Computed values

V$_{3}$Ba$_{2}$O$_{9}$ (1 0 $\bar{1}$) surface in P2$_{1}$, monoclinic, terminated by O (out of BaO), with Ba (out of BaO) and O beneath, from the bulk band edges by r²SCAN → electron affinity 3.61 eV
calcium metaphosphate in Cc, monoclinic, Na-on-Ca substitution, Wyckoff position 4a (0, 0.05, 0) by r²SCAN with HSE06 band edges (remark: further charges may be stable) → zero phonon line (electron capture at charge 0) 5.68 eV, relaxation energy (electron capture at charge 0) 1.64 eV, mean phonon energy (electron capture at charge 0) 93 meV, lower bound on the Huang Rhys factor (electron capture at charge 0) 17.7, classical barrier to nonradiative capture (electron capture at charge 0) 2.48 eV, emission peak if radiative (electron capture at charge 0) 4.04 eV
Y5ScMg4 in P4/mmm, (101) surface, ending in YMg over YMg and YSc by r²SCAN → moment within spheres of topmost atoms (Sc) 0.21 μB
ordered MoSe$_{1.5}$S$_{0.5}$ (0001) surface in P$\bar{6}$m2, hexagonal, Se-terminated, with Mo, Se and S beneath, from the bulk band edges by r²SCAN+rVV10 → ionization energy 5.26 eV
MgCu$_{2}$SiTe$_{4}$ in I$\bar{4}$2m, tetragonal, neutral Te monovacancy, under tellurium-rich conditions by r²SCAN+rVV10 → formation energy 2.60 eV
TiFeRuSi in F-43m, interstitial H by HSE06 → transition level above valence band (+1/0) 0.84 eV, transition level below conduction band (+1/0) 0.53 eV
SnAg$_{3}$P$_{7}$ in P2$_{1}$/m, monoclinic by r²SCAN → volume 20.1 Å³/atom; vs experiment: volume 19.82 Å³/atom (diffraction)
InLiK$_{2}$As$_{2}$ in Cmce, orthorhombic, Li monovacancy by r²SCAN+rVV10 with HSE06 band edges → transition level above valence band (0/-1) 0.07 eV, transition level below conduction band (0/-1) 1.35 eV
scandium tellurate in P4$_{2}$/mnm, tetragonal, Nd-on-Sc substitution, at the allowed chemical potentials that minimize its formation energy by r²SCAN with HSE06 band edges → formation energy with Fermi level in mid gap 1.50 eV
SnRhSm in P$\bar{6}$2m, hexagonal, dilute Ru impurity by r²SCAN (remark: it replaces Rh; with a chemical potential of -1.03 eV for the replaced atom) → heat of solution from its element -0.03 eV
In$_{4}$CdP$_{4}$Se in R3m, rhombohedral by r²SCAN+rVV10 with HSE06 band edges → p type limit above valence band 0.47 eV, n type limit below conduction band -0.11 eV
Al$_{8}$Fe$_{4}$Gd (1 1 0) surface in I4/mmm, tetragonal, terminated by a half layer of Fe, with 2 Al beneath by r²SCAN → surface energy 2.00 J/m2